Q: What does rev-vdW-DF2 give for a two-dimensional crystal of NbSSe (R3m) (3 layers) (remark: doubtful)?
A: The workfunction is 5.9 eV.

Task: estimate the GGA-PBEsol result for a (0001)-cut slab of Ce$_2$O$_3$ (about 12 Å thick).
Answer: workfunction 2.6 eV

Task: estimate the r²SCAN result for a (001)-oriented alpha-PtTi surface (14.5 Å film).
Answer: workfunction 3.9 eV

Q: What does GGA-PBEsol give for a (11$\bar{2}$0)-oriented FeZnTe$_2$ surface (P$\bar{3}$m1) (6.3 Å film) (remark: doubtful)?
A: The workfunction is 4.6 eV.

Q: What does SCAN give for Al substituting for Ge in a sheet of SnGeS$_4$ (25% Al)?
A: The workfunction is 6.9 eV.

Task: estimate the PBE+D3 result for Ga substituting for Sn in a sheet of SnSb$_2$Te$_4$ (1 in 4).
Answer: workfunction 4.6 eV

Q: What does r²SCAN give for a (0001)-oriented C40 NbSi$_2$ surface (P6$_4$22) (4.4 Å film)?
A: The workfunction is 4.4 eV.
In experiments on NbSi2 (P6222), the work function is 4.19 eV (298 K).

Q: What does vdW-DF-cx give for a (11$\bar{2}$0)-oriented PtNi surface (P$\bar{6}$m2) (6.8 Å film)?
A: The workfunction is 4.9 eV.

Task: estimate the GGA-PBEsol result for a two-dimensional crystal of NbSTe (remark: doubtful).
Answer: workfunction 5.0 eV

Task: estimate the GGA-PBEsol result for a (10$\bar{1}$0)-cut slab of CrPdSb$_2$ (about 7 Å thick, with P for the outermost Sb).
Answer: workfunction 4.9 eV

Q: What does r²SCAN give for a (100)-oriented FeLaSi surface (P4/nmm) (12.1 Å film) (remark: doubtful)?
A: The workfunction is 3.1 eV.
Measurements on FeLaSi (P4/nmm) find a work function of 3.2 eV (powder).

Task: estimate the GGA-PBEsol result for a (0001)-oriented Bi$_3$Pt$_2$Sb surface (R$\bar{3}$) (4.0 Å film).
Answer: workfunction 3.9 eV